Simulation summary

[r²SCAN+D3(BJ)] HfNAt in Pmmn, sheet, 1 layer: calculated band gap = 1.59 eV
[HSE12s] Co2Ge3O8 in C2/m: calculated band gap = 4.38 eV
[HSE06] RhPt5 in Cmmm, (100) surface, 9.7 Å film: calculated band gap = 0.00 eV
[HSE12] CmCl3(10-10) in P63/m, 12.7 Å thick film: calculated band gap = 5.79 eV
[HSE06] TaPt4 in I4/m: calculated band gap = 0.00 eV
[r2SCAN] Ti4ZnGeC2 in P-6m2: calculated band gap = 0.00 eV
[PBEsol] Ge2Si2C in Imm2, (100) surface, 7.1 Å film: calculated band gap = 0.00 eV
[r²SCAN+rVV10] Sc8P4Se3S in Fmm2: calculated band gap = 0.00 eV
[LDA] Ti3Sb(1 1 1) in Pm-3m, 11.8 Å thick film: calculated band gap = 0.00 eV; vs experiment: bulk Ti3Sb (A15, Pm-3n): band gap 0 eV (a metal, no gap)
[HSE06] ordered Ba0.5Ca0.5As(11-20) in P-6m2, 11.8 Å thick film: calculated band gap = 0.25 eV
[HSE06] Al2BAs3, film, in (010) orientation,, ~11 Å thick, indexed on the ordered crystal's axes, outermost As replaced by P: calculated band gap = 1.29 eV
[HSE12s] CuAg3Zn2Si2S8 in P1: calculated band gap = 2.71 eV
[PBEsol] FeCoAl2(1 1 0) in Fm-3m, 8.0 Å thick film: calculated band gap = 0.00 eV
[HISS+SOC] BaMoO4(0 0 1) in P21/m, 22.4 Å thick film: calculated band gap = 6.42 eV; vs experiment: bulk BaMoO4 (I41/a): band gap 4.43 eV (Urbach fit of absorption edge)
[r2SCAN] WMoAl2N4 in P3m1, (11-20) surface, 4.5 Å film: calculated band gap = 0.18 eV
[HSE06] Rb2SrSe2O8 in R-3m: calculated band gap = 6.06 eV
[HSEsol] PdTl2Br2Cl4 in I4/mmm, (100) surface, 13.9 Å film: calculated band gap = 1.62 eV
[PBEsol] PbClBr(0 0 1) in Pnma, 13.7 Å thick film: calculated band gap = 2.82 eV
[HSE06] Ga3AlBAs5 in Imm2: calculated band gap = 1.30 eV
[HSE06+D3] WMo2S4Te2 in Cm, freestanding sheet, 1L: calculated band gap = 2.04 eV
[PBEsol] Mg2HfPt3 in P-3m1: calculated band gap = 0.00 eV
[r2SCAN] TaV5C6 in C2/m: calculated band gap = 0.00 eV
[r2SCAN] CrRu2(0 0 1) in C2/m, 6.0 Å thick film (remark: doubtful): calculated band gap = 0.00 eV
[N12-SX] TiRhAs(1 1 0) in F-43m, 4.1 Å thick film: calculated band gap = 0.95 eV
[HISS+SOC] PtB in P-3m1, (11-20) surface, 6.1 Å film: calculated band gap = 0.00 eV
[HSE06] Ti3TaGa2C2(11-20) in P3m1, 4.6 Å thick film: calculated band gap = 0.00 eV
[PBEsol] VFeGa, film, in (110) orientation,, ca. 10 Å thick, outermost gallium exchanged for zinc: calculated band gap = 0.00 eV
[HSE06] InAl3As3Sb in Cm: calculated band gap = 1.06 eV
[LDA] TiMo2Ga2(1 0 1) in P4/mbm, 9.1 Å thick film: calculated band gap = 0.00 eV
[HSE06] HgPH3 in P21/m, freestanding sheet, 3L: calculated band gap = 2.35 eV
[PBEsol] Ag2Cu3(1 0 1) in P4/nmm, 11.3 Å thick film: calculated band gap = 0.00 eV
[HISS] K2ZrF6 in C2/c: calculated band gap = 9.21 eV